Computed values

crystal	space group	case	expt.	functional	remark	result
Pb3S4	Pbam	-	-	HSE06	-	computed E$_g$^dir 0.494 eV
tetragonal Fe$_4$Al$_3$	I4/mmm	-	-	r²SCAN	-	magnetic moment 1.33 Bohr magnetons per atom
tetragonal ZrTiCu	P4/mmm	-	-	EAM (force field)	doubtful: it relaxed to a cell whose proportions differ from the given one's by over 8%	elastic stiffness constant C$_{44}$ 69.53 GPa; ν$_{VRH}$ 0.336; v$_L$ (polycrystal) 4.923 km/s; polycrystalline transverse sound velocity 2.446 km/s; Debye temperature derived from elastic moduli 318.2 K
monoclinic ordered In$_{0.75}$Ga$_{0.25}$As$_{0.75}$Sb$_{0.25}$	Pm	-1.5% uniaxial strain along [001]	-	SOGGA11	-	volume per atom 28.8 Å³ per atom
Sr2Bi2O2Se3	C2/m	-	Sr2Bi2O2Se3 (P21/c): volume = 24.33 Å³/atom (295 K, diffraction)	HSE06	-	volume per atom 24.8 Å³ per atom
MoWTe4	Pmm2	-	-	SCAN	doubtful: it includes the strain energy of another functional's geometry	alloy formation enthalpy from the P$\bar{6}$m2 parent compounds MoTe$_2$ and WTe$_2$ -1.428 meV/atom
tetragonal Ta$_2$W$_2$Nb	I4mm	-	-	r²SCAN	-	volume per atom 17.0 Å³ per atom
trigonal Ti$_2$V	P$\bar{3}$m1	-	-	PET-OMAD-S (machine-learned potential)	-	heat of formation 0.10 eV atom⁻¹